1. Ag2CdSnS4 (Pm), +4.5% uniaxial strain along [100]: r2SCAN mean atomic volume 25.1 A^3/atom
2. cubic Cr3IrN (#221): r2SCAN (remark: doubtful: the cells may be in different spin or electronic states, so their differences needn't come from the stated change) mean atomic volume 10.9 A^3/atom
3. Mg3ZnO4 (Pm-3m): LDA mean atomic volume 9.2 A^3/atom
4. monoclinic Ti2SSeTe2 (#6): r²SCAN+rVV10 mean atomic volume 24.2 A^3/atom
5. cubic ZrMoV4 (#216): HSE06 mean atomic volume 15.0 A^3/atom
6. cubic Cu2O (#225): r²SCAN+rVV10 mean atomic volume 10.9 A^3/atom; vs expt.: Cu2O (Pn-3m): volume 12.97 Å³/atom (diffraction)
7. Li2Ca2AsP (P-4m2): PBEsol mean atomic volume 23.0 A^3/atom
8. orthorhombic K2AuAs (#63): PET-OMAD-S+D3(BJ) (machine-learned potential) mean atomic volume 26.2 A^3/atom
9. CuAl2-type Ta2Ni, -1.5% biaxial strain in the (001) plane: r²SCAN+SOC mean atomic volume 15.1 A^3/atom; vs expt.: unstrained Ta2Ni (I4/mcm): volume 15.55 Å³/atom (diffraction)
10. monoclinic BaHfAs2O8 (#12), at 8 GPa: PBEsol mean atomic volume 13.5 A^3/atom
11. Ti4Mo4C3N (I4mm): HISS mean atomic volume 12.0 A^3/atom
12. cubic KTaO3 (#221): PET-OMat-S (machine-learned potential) mean atomic volume 13.1 A^3/atom; vs expt.: volume 12.69 Å³/atom (298 K, diffraction)
13. rhombohedral YAuOS (#166): SevenNet-l3i5 (machine-learned potential) mean atomic volume 17.9 A^3/atom
14. rhombohedral Pd3In2S2 (#166): PET-OMAD-S (machine-learned potential) mean atomic volume 18.4 A^3/atom
15. BiSCl (P3m1): r²SCAN+D3(BJ) mean atomic volume 28.0 A^3/atom; vs expt.: BiSCl (Pnma): volume 25.33 Å³/atom (diffraction)
16. monoclinic Cu2ZnSiSSe3 (#8): PBE0 mean atomic volume 20.6 A^3/atom
17. tetragonal VNi (#123): PBEsol mean atomic volume 11.4 A^3/atom
18. trigonal Ti4In2CO (#164): r²SCAN+SOC mean atomic volume 14.6 A^3/atom
19. SrAg2AlGe (C2): PBEsol mean atomic volume 21.1 A^3/atom
20. hexagonal GeSi3 (#187), -2% biaxial strain in the (0001) plane: GFN1-xTB (tight binding) mean atomic volume 21.9 A^3/atom
21. rhombohedral GaAl4P4Bi (#160): r2SCAN mean atomic volume 22.4 A^3/atom
22. tetragonal RbLi2BN2 (#139): PBEsol mean atomic volume 12.2 A^3/atom
23. rhombohedral MgSiF6 (#148): r²SCAN+D4+SOC mean atomic volume 11.0 A^3/atom
24. cubic TiTaMnNi (#216): AM05 mean atomic volume 13.4 A^3/atom